{"compound": "Sn3Se3S", "system": "neutral Sn on the Se site (2-fold site) in a sheet, calculated in a cell of 28 atoms", "method": "N12-SX", "calculated widest gap near the Fermi level [eV]": 0.627, "calculated gap between filled and empty levels [eV]": 0.627}
{"compound": "B3 beryllium telluride", "method": "EV93", "calculated widest gap near the Fermi level [eV]": 2.438, "calculated gap between filled and empty levels [eV]": 2.438, "measured": "band gap = 2.8 eV (indirect)"}
{"compound": "AgBSe2", "system": "Al dopant on a B site in a sheet, substituted fraction x = 1/8", "method": "HISS", "calculated widest gap near the Fermi level [eV]": 2.910, "calculated gap between filled and empty levels [eV]": 2.910}
{"compound": "ordered Mg0.5Hg0.25Zn0.25Te", "space_group": "P-4m2", "system": "In dopant on a Zn site, substituted fraction x = 1/4", "method": "DFT-PBEsol", "calculated widest gap near the Fermi level [eV]": 0.718, "calculated gap between filled and empty levels [eV]": 0.000}
{"compound": "MgZn2CrN4", "space_group": "Pmn21", "system": "Ga dopant on a Zn site, substituted fraction x = 1/8", "method": "DFT-HSE06", "remark": "doubtful", "calculated widest gap near the Fermi level [eV]": 1.270}
{"compound": "MgZn2SSe2", "space_group": "Cm", "system": "As dopant on a Se site (site 3 of 4), substituted fraction x = 1/8", "method": "DFT (LDA)", "remark": "doubtful: the moment doesn't fit the electron count, so bands are partly filled on this k-mesh", "calculated widest gap near the Fermi level [eV]": 1.326, "calculated gap between filled and empty levels [eV]": 0.000}
{"compound": "BaAs2P", "space_group": "C2/m", "system": "S substituting for P, 1 in 8", "method": "optB88-vdW", "calculated widest gap near the Fermi level [eV]": 0.234, "calculated gap between filled and empty levels [eV]": 0.000}
{"compound": "CaMnGe2O7", "space_group": "C2", "system": "Pb dopant on a Ge site, substituted fraction x = 1/6", "method": "DFT-PBEsol", "calculated widest gap near the Fermi level [eV]": 1.002, "calculated gap between filled and empty levels [eV]": 1.002}
{"compound": "beta-germanium nitride", "method": "DD-RSH-CAM", "calculated widest gap near the Fermi level [eV]": 4.586, "calculated gap between filled and empty levels [eV]": 4.586}
{"compound": "ordered In0.4Ga0.4Al0.2As", "space_group": "I-4m2", "system": "Zn dopant on an In site, substituted fraction x = 1/6", "method": "r²SCAN+rVV10", "calculated widest gap near the Fermi level [eV]": 0.850, "calculated gap between filled and empty levels [eV]": 0.000}
{"compound": "CdZn5Se6", "space_group": "Cm", "method": "DFT-r2SCAN", "calculated widest gap near the Fermi level [eV]": 1.662, "calculated gap between filled and empty levels [eV]": 1.662, "measured": "CdZn5Se6 (alloy, F-43m): band gap = 2.43 eV (295 K, free-exciton photoluminescence)"}
{"compound": "strontium orthogermanate", "space_group": "I4/mmm", "method": "DFT-r2SCAN", "calculated widest gap near the Fermi level [eV]": 3.535, "calculated gap between filled and empty levels [eV]": 3.535}
{"compound": "SiN2", "space_group": "Pa-3", "method": "DFT-HSE06", "calculated widest gap near the Fermi level [eV]": 6.859, "calculated gap between filled and empty levels [eV]": 6.859}
{"compound": "silicon dichloride", "space_group": "Pnma", "system": "neutral Li at an interstitial site, calculated in a cell of 24 atoms", "method": "HSE06+D3(BJ)", "calculated widest gap near the Fermi level [eV]": 2.615, "calculated gap between filled and empty levels [eV]": 0.000}
{"compound": "Sb6STe8", "space_group": "Cm", "system": "neutral Te monovacancy (site 1 of 5), calculated in a cell of 30 atoms", "method": "HSE06+D3(BJ)", "calculated widest gap near the Fermi level [eV]": 0.558, "calculated gap between filled and empty levels [eV]": 0.558}
{"compound": "GdAlO3 perovskite", "space_group": "Pnma", "method": "LC-ωPBE", "calculated widest gap near the Fermi level [eV]": 12.27, "calculated gap between filled and empty levels [eV]": 12.27, "largest spin moment on one atom [μB]": 6.916, "measured": "optical gap = 7.08 eV (host exciton energy), ordered moment = 6.1 μB (for Gd, below 0.83 of the Néel temperature, neutron diffraction)"}
{"compound": "tungsten trioxide", "space_group": "P-421m", "system": "Te dopant on a W site, substituted fraction x = 1/8", "method": "DD-RSH-CAM", "calculated widest gap near the Fermi level [eV]": 3.766, "calculated gap between filled and empty levels [eV]": 3.766, "measured": "undoped WO3 (phase not stated): band gap = 2.6 eV (direct)"}
{"compound": "SrGeN2", "space_group": "P21/c", "system": "neutral N monovacancy (3-fold site), calculated in a cell of 32 atoms", "method": "DFT-PBEsol", "calculated widest gap near the Fermi level [eV]": 1.284, "calculated gap between filled and empty levels [eV]": 0.204}
{"compound": "InGeBr3", "space_group": "P-1", "system": "neutral Ge monovacancy, calculated in a cell of 30 atoms", "method": "DD-RSH-CAM", "calculated widest gap near the Fermi level [eV]": 2.192, "calculated gap between filled and empty levels [eV]": 2.192}
{"compound": "ordered HgS0.6Se0.4", "space_group": "C2", "method": "DFT-HSE06", "remark": "doubtful: the run may have ended in a false, metastable or unconverged electronic or spin state", "calculated widest gap near the Fermi level [eV]": 0.214, "calculated gap between filled and empty levels [eV]": 0.214}
{"compound": "Na5WNO4", "space_group": "Cmc21", "system": "Si dopant on a N site, substituted fraction x = 1/4", "method": "DFT-HSE06", "remark": "doubtful", "calculated widest gap near the Fermi level [eV]": 1.254, "calculated gap between filled and empty levels [eV]": 0.727, "net spin moment of the cell [μB]": 1, "largest spin moment on one atom [μB]": 0.285}
{"compound": "Ge2Bi2STe4", "space_group": "R3m", "system": "neutral Te monovacancy (next to 3 Bi), calculated in a cell of 36 atoms", "method": "revPBE0", "calculated widest gap near the Fermi level [eV]": 0.795, "calculated gap between filled and empty levels [eV]": 0.795}
{"compound": "rutile titanium dioxide", "space_group": "P42/mnm", "method": "DFT-HSE06", "calculated widest gap near the Fermi level [eV]": 3.382, "calculated gap between filled and empty levels [eV]": 3.382, "measured": "band gap = 3.02 eV (rutile, indirect)"}
{"compound": "BeP2", "space_group": "C2/c", "method": "DFT-r2SCAN", "calculated widest gap near the Fermi level [eV]": 1.056, "calculated gap between filled and empty levels [eV]": 1.056}